Simulation summary

At the r2SCAN level, LiLuOF2 (Pca21, No. 29) shows a formation energy of -3.7 eV/atom. According to r2SCAN, ruthenium rhenium oxide (RuReO4) (I41md, No. 109) has a formation energy of -1.4 eV/atom. At the r2SCAN level, intermetallic Li3In2 (R-3m, No. 166) shows a formation energy of -0.4 eV/atom. When it is measured, the formation enthalpy is -130.5 kJ/mol (298 K, solution calorimetry in liquid tin). At the r2SCAN+rVV10 level, vanadium technetium iodide (VTcI6) (Cc, No. 9) shows a density of 5.25 g/cm³, an energy above competing phases of 22 meV/atom and a cohesive energy of 3.00 eV/atom. At the PBE level, VFeB (P-62m) (no spin) shows a volume of 9 Å³/atom. At the PBE level, intermetallic ScMnCo2 (Fm-3m, No. 225) shows a density of 6.80 g/cm³, an energy above competing phases of 107 meV/atom, a cohesive energy of 4.68 eV/atom and a states at Fermi level of 0.51 per eV per atom. According to PBE, CaSi(BO3)2 (Ibam, No. 72) has a density of 2.62 g/cm³, an energy above competing phases of 83 meV/atom and a cohesive energy of 6.43 eV/atom. At the r2SCAN+rVV10 level, wurtzite manganese(II) oxide shows a net magnetic moment of 0.0 μB/atom. At the r2SCAN level, intermetallic YTc2 (P63/mmc, No. 194) shows a volume of 18 Å³/atom. In experiments on it, the volume is 18.43 Å³/atom (diffraction). At the r2SCAN level, intermetallic PtCuGa (Imm2, No. 44) shows a density of 13.26 g/cm³, a cohesive energy of 4.52 eV/atom and a states at Fermi level of 0.30 per eV per atom. According to HSEsol, rubidium magnesium iodide (Rb2MgI4) (I4/mmm, No. 139) has a calculated least direct gap of 3.92 eV, a calculated band gap with spin-orbit coupling of 3.37 eV, a density of 3.92 g/cm³ and an energy above competing phases of 32 meV/atom. According to PBE, cesium rubidium selenide (CsRbSe) (P4/nmm, No. 129) has a volume of 48 Å³/atom.